Task: estimate the DFT-PBEsol result for LaScTa2O8 [#8] (+0.75% strain applied along the [001] axis).
Answer: lattice constant a 14.93 Å, lattice constant b 3.889 Å, lattice constant c 5.528 Å, density 6.988 g/cm³, mean distance to the nearest neighbour 1.981 Å and shortest distance from Ta to its first shell of neighbours 1.836 Å

Q: What does PBE+D3(BJ) give for In4Te2SeS [#156] (-4.5% biaxial (0001) strain at constant perpendicular cell length)?
A: The hole mass (harmonic mean over directions) is 0.278 m_e and the mean in-plane stress, positive in tension is -4.138 GPa.

Task: estimate the DFT-r2SCAN result for Ti3VSi2Ge2 [#47].
Answer: longest distance from V to its first shell of neighbours 2.886 Å

Q: What does mBJ give for Ca2NiWO6 [#87]?
A: The mean electron effective mass is 1.39 m_e.

Task: estimate the DFT-PBE result for ZrTa6C7 [#166].
Answer: density of states within about 0.4 eV of the Fermi level 0.291 states/eV per atom

Task: estimate the MEAM (force field) result for Co2Cu [#164] (+1% (0001) biaxial strain).
Answer: volume 11.5 Å³/atom

Task: estimate the DFT-PBE result for ordered Hf0.75Ti0.25S2 [#121].
Answer: volume 20.3 Å³/atom

Task: estimate the Stillinger-Weber (force field) result for a nanosheet of WSe2 (under an in-plane biaxial strain of +0.5%).
Answer: lowest optical phonon at the zone centre (negative if imaginary) 173.7 cm⁻¹

Q: What does EAM (force field) give for FePtNi6 [Fm-3m] (+1% biaxial strain in the (111) plane)?
A: The volume is 11.2 Å³/atom.

Task: estimate the DFT-PBEsol result for Y2GeSiO7 [Cm] (+2% biaxial strain in the (001) plane, other dimensions held).
Answer: energy relative to the unstrained cell 9.634 meV/atom and mean in-plane stress, positive in tension 5.838 GPa

Task: estimate the DFT-PBEsol result for Mg3GaP [Pm-3m].
Answer: lowest optical phonon at the zone centre (negative if imaginary) -90.47 cm⁻¹

Task: estimate the DFT-PBEsol result for NaSn2As2 [#166].
Answer: density of states within about 0.2 eV of the Fermi level 0.316 states/eV per atom

Task: estimate the DFT-PBEsol result for Hf3Ge2SiN8 [#6].
Answer: mean electron effective mass 0.42 m_e

Task: estimate the PBE+U result for Mn9CrV2O16 [#12].
Answer: formation energy -2.17 eV/atom

Q: What does DFT-r2SCAN give for CdMgSSe [#156] (+1% strain applied along the [1-100] axis)?
A: The theoretical smallest direct gap is 1.665 eV.

Q: What does DFT-r2SCAN give for Ga4N3As [#25] (remark: doubtful: the k-mesh, or the interpolation on it, may be too coarse)?
A: The density of states within about 0.2 eV of the Fermi level is 0.076 states/eV per atom.

Task: estimate the PBE+D3(BJ) result for MoSeTe [#187] (+1.5% strain applied along the [1-100] axis).
Answer: lowest optical phonon at the zone centre (negative if imaginary) 30.66 cm⁻¹

Q: What does GFN1-xTB (tight binding) give for diamond-cubic Ge [#227]?
A: The shear modulus (Hill average) is 32.76 GPa, the Young's modulus (Hill average) is 84.93 GPa, the elastic constant C11 is 103.9 GPa, the elastic constant C12 is 52.20 GPa, the elastic constant C44 is 38.41 GPa and the Poisson's ratio (Hill average) is 0.296.
In the lab, it shows a shear modulus of 54.5 GPa (isotropic aggregate from single-crystal data), a Young's modulus of 137.1 GPa (diamond, single crystal, in the (111) plane), a C11 of 128.4 GPa (diamond, 298 K), a C12 of 47.9 GPa (single crystal, 293 K, ultrasonic), a C44 of 67.1 GPa (single crystal, 298 K) and a Poisson's ratio of 0.26 (diamond, 300 K).

Q: What does DFT-r2SCAN give for 2H-Si (-2.25% (0001) biaxial strain)?
A: The energy relative to the unstrained cell is 16.09 meV/atom and the mean in-plane stress, positive in tension is -5.855 GPa.

Task: estimate the DFT-r2SCAN result for SiO2 [#20].
Answer: lattice constant a 4.942 Å, lattice constant b 8.844 Å, lattice constant c 8.206 Å, density 2.225 g/cm³, mean distance to the nearest neighbour 1.607 Å and shortest distance from Si to another atom 1.602 Å
In experiments on it, a = 5.034, b = 8.755, c = 8.212 Å (diffraction, on the paper's own axes) and the density is 2.26 g/cm³ (α-tridymite).

Q: What does PBE+D3(BJ) give for NbSSe [#187] (ordered, space group P-6m2, 5% unlike pairs)?
A: The theoretical band gap is 0.00 eV.

Q: What does LAK give for AgNO3 [#160]?
A: The theoretical band gap is 2.13 eV.

Q: What does DFT-PBE give for Sc2Co21B6 [#225]?
A: The net magnetic moment is 0.73 μB/atom.

Task: estimate the DFT-PBEsol result for Zr2CN [#123] (+3% strain applied along the [001] axis).
Answer: lowest optical phonon at the zone centre (negative if imaginary) 206.5 cm⁻¹